Calculated properties

Task: estimate the r²SCAN+rVV10 result for Nb2PbC (space group P63/mmc).
Answer: volume 16.4 Å³/atom

Task: estimate the DFT (PBEsol) result for orthorhombic AgGaSe2 (silver gallium selenide) (space group No. 38).
Answer: volume 21.6 Å³/atom
When AgGaSe2 (I-42d) is measured, the volume is 24.42 Å³/atom (diffraction).

Q: What does HISS give for rhombohedral SnPb3Se4 (space group No. 166)?
A: The volume is 28.6 Å³/atom.

Q: What does DFT (PBEsol) give for monoclinic TeO2 (tellurium dioxide) (space group No. 5) (at 6 GPa)?
A: The volume is 13.2 Å³/atom.
Experiment gives TeO2 (P41212) at ambient pressure a volume of 14.66 Å³/atom (diffraction).

Task: estimate the r2SCAN meta-GGA result for tetragonal Pt3Ru (space group No. 123).
Answer: volume 14.9 Å³/atom

Task: estimate the rSCAN result for cubic PdMn3C (space group No. 221) (remark: not the ground state).
Answer: volume 13.0 Å³/atom

Task: estimate the r²SCANh+SOC result for tetragonal Zr2La2O5Te2 (space group No. 139) (at 6 GPa).
Answer: volume 19.3 Å³/atom

Q: What does r2SCAN meta-GGA give for rhombohedral FeCo (space group No. 166)?
A: The volume is 11.4 Å³/atom.
In the lab, FeCo (Pm-3m) shows a volume of 11.66 Å³/atom (diffraction).

Task: estimate the PET-OMat-S (machine-learned potential) result for rutile-type zirconia (at 6 GPa).
Answer: volume 12.7 Å³/atom
Experiment gives ZrO2 (P21/c) at ambient pressure a volume of 11.74 Å³/atom (diffraction).

Task: estimate the SCAN+rVV10 result for tetragonal ZnAuY4 (space group No. 123).
Answer: volume 26.4 Å³/atom

Q: What does HISS give for tetragonal Cd3Ir2Fe (space group No. 123) (remark: not the ground state)?
A: The volume is 16.6 Å³/atom.

Q: What does vdW-DF-cx give for CaO2 (space group Pna21)?
A: The volume is 12.3 Å³/atom.